Q: What does r2SCAN give for In2GaAlSb2As2 (Pmm2)?
A: The bulk modulus is 56 GPa.

Q: What does PBE give for the (11-20) facet of CuPt-ordered GaAlAs2 (t_film = 10.1 Å)?
A: The calculated minimum direct energy gap is 1.052 eV.

Q: What does r2SCAN give for the (100) facet of YNi2B2C (yttrium nickel borocarbide) (I4/mmm) (t_film = 7.0 Å)?
A: The work function Φ is 4.1 eV.

Task: estimate the PBE+D3(BJ) result for In2Te5 (diindium pentatelluride) (Cmc2_1).
Answer: cell volume per atom 33 Å³/atom
As measured, In2Te5 (C2/c) has a volume of 35.19 Å³/atom (diffraction).

Task: estimate the BLYP result for a neutral Y vacancy in YSc2InN4 (R3m) (32-atom cell, from the pure elements) (remark: doubtful: it includes the strain energy of another functional's geometry).
Answer: energy of formation 7.2 eV

Task: estimate the LDA result for a two-dimensional (2D) nanosheet of In2PBr (Pmn2_1) (2-layer-thick film).
Answer: conduction band minimum below the vacuum level 5.6 eV

Task: estimate the PBE result for a neutral Mg-on-Zn antisite in MgZn3O4 (Pm-3m) (32-atom cell).
Answer: average outward movement of the atoms coordinating the defect site -0.027 angstrom and maximum change in position of a host atom 0.029 angstrom

Q: What does optB86b-vdW give for lead zirconium hafnium oxide (Pb3ZrHf2O9) (Amm2)?
A: The reciprocal of the direction-averaged inverse hole effective mass is 0.586 mₑ.

Task: estimate the SevenNet-l3i5 (machine-learned potential) result for Mg2SnSiO6 (Cc).
Answer: bulk modulus 70 GPa

Q: What does PBE+D3(BJ) give for a sheet of PtPdTe2Se2 (Pm) (2 layers)?
A: The average DOS within approximately ±0.2 eV of the Fermi level is 0.296 states/eV per atom.

Q: What does PBE+D3(BJ) give for a two-dimensional (2D) nanosheet of Sn2TeSSe2 (P2/m) (1 ML) (remark: doubtful)?
A: The work function Φ is 5.0 eV.

Q: What does r2SCAN give for the Ta_Ti defect (site 2 of 2) in Ti4Si3Ge (Fmmm) (1/16 substitution)?
A: The average DOS within approximately ±0.4 eV of the Fermi level is 0.560 states/eV per atom.

Q: What does PBE0@PBE give for a sheet of γ-InSe (R3m) (2 layers)?
A: The valence band maximum below the vacuum level is 6.3 eV.

Q: What does PBE give for the (110) facet of Na2S (disodium sulfide) (Fm-3m) (t_film = 20.3 Å)?
A: The conduction band minimum below the vacuum level is 2.2 eV.

Q: What does LDA give for a sheet of WMoTe4 (Pmn21) (2 layers)?
A: The calculated E_gap is 0.0 eV.

Q: What does PBEsol give for a two-dimensional (2D) nanosheet of Ge2Al2S5 (P-3m1) (2-layer-thick film)?
A: The work function Φ is 5.4 eV.

Q: What does PBEsol give for hafnium tungsten nitride (HfWN2) (P-6m2)?
A: The Debye characteristic temperature from elastic data is 557.3 K.

Task: estimate the PBE result for the (100) facet of SnSi2CGe2 (Imm2) (t_film = 7.7 Å).
Answer: γ_surf 1.0 J/m²

Task: estimate the PBEsol result for the (110) facet of B2 SiRu (t_film = 4.1 Å).
Answer: mean nearest-neighbour distance 2.457 angstrom, slab thickness between the outermost nuclei 1.996 angstrom and closest atom–atom distance 2.457 angstrom

Q: What does PBEsol give for a sheet of HfTiS2Se2 (Pm) (2 layers)?
A: The work function Φ is 5.4 eV.

Q: What does LDA give for In4Ga2As5P (Cm)?
A: The ΔEf is -0.2 eV atom⁻¹.

Q: What does r2SCAN give for the V_Ge⁰ defect in GeSnSSe (R3m) (relative to the pure elements, supercell of 28 atoms) (remark: doubtful: it relaxed to a cell whose proportions differ from the given one's by over 8%)?
A: The energy of formation is 0.3 eV.

Task: estimate the PBE result for D022 tantalum trialuminide.
Answer: average DOS within approximately ±0.4 eV of the Fermi level 0.198 states/eV per atom

Task: estimate the r2SCAN result for VMoO5 (P4/n).
Answer: average DOS within approximately ±0.4 eV of the Fermi level 0.027 states/eV per atom, near-EF spin polarization 59.96 % and max. atomic spin moment ms 0.967 μ_B
When it is measured, the ordered moment is 0.41 μB (for V, 2 K, neutron powder diffraction).

Q: What does r2SCAN give for the V_K⁰ defect in KNbO3 (potassium niobium oxide) (Amm2) (30-site supercell) (remark: doubtful)?
A: The net μ_spin per cell is 0.337 μ_B and the max. atomic spin moment ms is 0.034 μ_B.

Task: estimate the PBEsol result for indium gallium antimonide (InGaSb2) (P3m1).
Answer: ΔEf -0.1 eV atom⁻¹

Task: estimate the HSE06+D3(BJ)-ATM result for gallium scandium indium oxide (Ga2ScInO6) (P1).
Answer: calculated E_gap 3.9 eV

Task: estimate the PBEsol result for the I_Br⁰ defect in Cs2IBr (I4/mmm) (-0.8% biaxial (001) strain, 32-atom supercell, elemental reference states).
Answer: energy of formation 0.4 eV

Task: estimate the r2SCAN result for the (100) surface of RuRh (C2) (5.7 Å film).
Answer: average DOS within approximately ±0.2 eV of the Fermi level 1.239 states/eV per atom

Q: What does LDA give for the (11-20) facet of MgCd2PAs (P3m1) (t_film = 6.3 Å)?
A: The valence band maximum below the vacuum level is 5.1 eV.

Q: What does GW (G0W0 from PBE) give for zinc-blende aluminium arsenide?
A: The calculated E_gap is 1.9 eV.
As measured, it has a band gap of 2.15 eV (zincblende, 298 K).

Q: What does PBEsol give for the C_N defect (next to 3 Nb and 3 Ta) in tantalum niobium nitride (Ta2Nb3N5) (P-6m2) (x_C = 6.67%) (remark: doubtful)?
A: The average DOS within approximately ±0.4 eV of the Fermi level is 0.183 states/eV per atom.